Simulation summary

BaCaZrNbO₆ (space group No. 216)
functional: PBEsol
density of states within about 0.2 eV of the Fermi energy: 0.205 states/eV per atom

WReTe₄ (space group No. 187), under an applied pressure of 3 GPa
functional: r²SCAN+rVV10
density of states within about 0.2 eV of the Fermi energy: 0.515 states/eV per atom

WC-type NbN
functional: r2SCAN
density of states within about 0.2 eV of the Fermi energy: 0.084 states/eV per atom
Hill shear modulus: 227.3 GPa
Young's modulus (Voigt–Reuss–Hill average): 555.1 GPa
c11: 602.4 GPa
c12: 214.4 GPa
c13: 138.0 GPa
experiment: NbN (hexagonal epsilon-NbN, P63/mmc): shear modulus 200.5 GPa (ceramic, 300 K, ultrasonic interferometry); NbN (ε, hexagonal, P63/mmc): Young's modulus 480 GPa

IrCoAl₄ (space group No. 123)
functional: r2SCAN
density of states within about 0.2 eV of the Fermi energy: 0.343 states/eV per atom

PtPd₃CuAl₃ (space group No. 99), under biaxial strain of -1.2% in the (100) plane
functional: PBE
density of states within about 0.2 eV of the Fermi energy: 0.351 states/eV per atom
mean in-plane normal stress in the tension-positive convention: -0.326 GPa

MnP-type NiSi (space group Pnma), -2.4% biaxial strain in the (010) plane
functional: PBE
density of states within about 0.2 eV of the Fermi energy: 0.240 states/eV per atom

Ni3Cu3Sn2 (space group Amm2)
functional: PBE
density of states within about 0.2 eV of the Fermi energy: 0.543 states/eV per atom

SnSi₄C₃Ge₂ (space group No. 160)
functional: PBE
density of states within about 0.2 eV of the Fermi energy: 0.147 states/eV per atom

MoSiAs (space group No. 129), at the lattice parameters of NbSiAs
functional: PBE
density of states within about 0.2 eV of the Fermi energy: 0.627 states/eV per atom

MnMoCN (space group No. 187), +1.12% shear, axes [0001] and [11̄00]
functional: PBEsol
density of states within about 0.2 eV of the Fermi energy: 0.738 states/eV per atom
spin polarization near the Fermi level: 34.76 %
maximum spin magnetic moment on a single atom: 1.736 μB
energy relative to the unstrained structure: 0.696 meV/atom
shearing stress: 2.167 GPa

ZrWZn₆ (space group No. 123)
functional: PBE
density of states within about 0.2 eV of the Fermi energy: 0.293 states/eV per atom

SrSc₂PbO₆ (space group No. 123)
functional: PW91
density of states within about 0.2 eV of the Fermi energy: 0.979 states/eV per atom

CaAgGaSb₂ (space group No. 156), under biaxial strain of +2% in the (0001) plane
functional: PW91
density of states within about 0.2 eV of the Fermi energy: 0.289 states/eV per atom

NbGe (space group F-43m)
functional: rev-vdW-DF2
density of states within about 0.2 eV of the Fermi energy: 1.144 states/eV per atom
mean Fermi velocity ⟨vF⟩: 2.977 10⁵ m/s

CoPd (space group No. 166), +0.75% uniaxial deformation along [0001]
functional: PBE
density of states within about 0.2 eV of the Fermi energy: 1.167 states/eV per atom
mean Fermi velocity ⟨vF⟩: 3.396 10⁵ m/s
spin polarization near the Fermi level: -75.22 %
maximum spin magnetic moment on a single atom: 1.927 μB
energy relative to the unstrained structure: 0.646 meV/atom
σ (uniaxial, tension positive): 2.115 GPa
experiment: unstrained Co0.5Pd0.5 (alloy, Fm-3m): ordered moment 1.97 μB (for Co, magnetic diffuse neutron scattering)

ZnNSe3 (space group C2/m), at 4.5 GPa
functional: LDA
density of states within about 0.2 eV of the Fermi energy: 0.244 states/eV per atom